CaAuAg [Imm2]; r²SCAN; theoretical Eg 0.00 eV
MoCu4Al3 [P4/mmm]; r²SCAN; density of states within about 0.2 eV of the Fermi energy 0.513 states/eV per atom
CsF3 [R-3m]; r²SCAN (remark: doubtful); electron band mass 2.24 m0
SrGa2Se2Te2 [Cccm]; PBE0; theoretical Eg (direct) 2.638 eV
CaTiO3 (calcium titanium oxide) [Imma]; HSE06; theoretical Eg (direct) 3.839 eV [experiment: CaTiO3 (orthorhombic perovskite, Pnma): smallest direct gap 3.5 eV (Gamma-Gamma, approximate)]
rock-salt scandium monosulphide; r2SCAN+SOC; theoretical Eg 0.00 eV [experiment: band gap 0 eV (metallic, no gap)]
Ta3Mn3Ir3Al2Tl [Imm2], ε_biax = -2.25% in the (001) plane, all other strains zero; PET-OMat-S (machine-learned potential) (remark: without LO-TO splitting); highest Γ-point phonon frequency 346 1/cm
Ga3AlN3P [P3m1]; LDA; atomic volume 12.8 Å^3/atom